Simulation summary

AlB2-type TaB2 [P6/mmm]; DFT-r2SCAN; density: 12.30 g/cm³; mean distance to the nearest neighbour: 2.000 Å; lattice constant a: 3.091 Å; lattice constant c: 3.304 Å; mean distance from Ta to its 12 nearest neighbours: 2.432 Å [experiment: density 12.58 g/cm³, a = 3.098, c = 3.227 Å]
PtSrTeO6 [P312, No. 149], -3% biaxial strain in the (0001) plane; r²SCAN+D3(BJ); static dielectric constant: 8.3
Ga3In2P2As3 [Imm2, No. 44], +1% biaxial strain in the (001) plane; DFT-r2SCAN; energy relative to the unstrained cell: 1.603 meV/atom; mean in-plane stress, positive in tension: 1.061 GPa
Ni3Ca2SrSi6 [C2/m, No. 12]; rVV10 (remark: doubtful: it includes the strain energy of another functional's geometry); formation energy: -0.49 eV per atom
SnZrScN [P-3m1, No. 164]; DFT-r2SCAN; volume: 17.1 Å³ per atom
Al3CaGe [Cm, No. 8]; DFT (LDA); density of states within about 0.2 eV of the Fermi level: 0.480 states/eV per atom
zinc-blende AlAs [F-43m], -3% uniaxial strain along [110]; DFT-HSE06; calculated smallest direct gap: 2.775 eV [experiment: unstrained AlAs (zincblende, F-43m): smallest direct gap 3.03 eV (300 K, excitonic gap, photoluminescence)]
BiMg4SbAs2O12 [Amm2, No. 38]; DFT-r2SCAN; highest zone-centre vibration of the computed cell: 959.1 cm⁻¹
PbSi3 [P3m1, No. 156]; DFT-PBEsol; density of states within about 0.2 eV of the Fermi level: 0.204 states/eV per atom; mean Fermi velocity: 4.061 10⁵ m/s
CaCrO4 [I41/amd]; DFT-HSE06; calculated smallest direct gap: 3.554 eV
PdCaGeSi2 [I4mm, No. 107]; DFT-PBEsol; calculated band gap: 0.00 eV
YScN2 [Pmmn]; r²SCANh; calculated band gap: 1.02 eV
AlCoCaSi2 [I-4m2, No. 119]; RPA@r²SCAN; formation energy: -0.38 eV per atom
InYAgNaI6 [R3, No. 146], -2% biaxial strain in the (0001) plane; DFT-PBEsol; lowest optical phonon at the zone centre (negative if imaginary): 23.95 cm⁻¹
SnTiScN [P-6m2, No. 187]; DFT-PBEsol; bulk modulus: 136 GPa
MgTi2 [Cmcm, No. 63]; DFT-PBEsol; volume: 17.9 Å³ per atom